[r2SCAN] Li3Te2 (lithium telluride) (C2/m, #12): net spin moment = 0.0 Bohr magnetons per atom
[r2SCAN] MnMoN (manganese molybdenum nitride) (P4/nmm, #129): formation energy per atom = -0.3 eV/atom
[r2SCAN+rVV10] AgGaTeI2 (Cm, #8): calculated density = 5.50 g/cm^3, ΔE vs. competing phases = 8 meV per atom, energy of cohesion = 2.72 eV/atom
[r2SCAN+rVV10] Sc-Sn-Bi compound ScSn3Bi5 (Pm, #6): formation energy per atom = -0.1 eV/atom
[r2SCAN] BaNb2Co2As4 (barium niobium cobalt arsenide) (P-3m1, #164): net spin moment = 0.0 Bohr magnetons per atom
[r2SCAN] Cu4ZnS3 (copper zinc sulfide) (C2, #5): G-modulus = 27 GPa, E-modulus = 74 GPa
[r2SCAN] MgTe (magnesium telluride) (F-43m, #216): cell volume per atom = 34 Å³/atom [observed: MgTe (P63mc): volume 33.00 Å³/atom (diffraction)]
[r2SCAN+rVV10] LaBiSnS5 (lanthanum bismuth tin sulfide) (P21/m, #11): net spin moment = 0.0 Bohr magnetons per atom
[r2SCAN+U] Gd2Mn2O7 (gadolinium manganese oxide) (Fd-3m, #227): largest atomic magnetic moment = 6.81 μB, saturation magnetisation μ_0M_s = 1.86 T, energy by which FM order is favored over the best competing order = 7 meV per magnetic atom
[r2SCAN] K2TlGaO4 (I-4): net spin moment = 0.0 Bohr magnetons per atom
[r2SCAN+rVV10] Cu2CSe3 (P-1, #2): net spin moment = 0.0 Bohr magnetons per atom
[HSEsol] RbScCl3 (Pnma): calculated E_g = 1.4 eV
[r2SCAN+DMFT at 600 K with a fixed double counting, paramagnetic] Hf-Fe-Rh-Sn compound Hf3Fe2Rh3Sn3 (Imm2, #44), double counting: fixed, bands: r2scan, kelvin: 600: paramagnetic DMFT band gap = 0.0 eV, largest long-lived local moment of the paramagnet along a single axis from dynamical mean-field theory = 0.88 μB, max. local √⟨m_z²⟩ (DMFT) = 1.81 μB
[r2SCAN+rVV10] Cu3CdSbS5 (C222): cell volume per atom = 20 Å³/atom
[r2SCAN+rVV10] Au2IrWSe6 (gold iridium tungsten selenide) (P3, #143): calculated density = 9.02 g/cm^3, ΔE vs. competing phases = 126 meV per atom, energy of cohesion = 4.22 eV/atom, N(E_F) = 0.38 per eV per atom
[HSE06] MnGaAlTe3Se (P1, #1): calculated smallest direct band-gap energy E_g,dir = 2.38 eV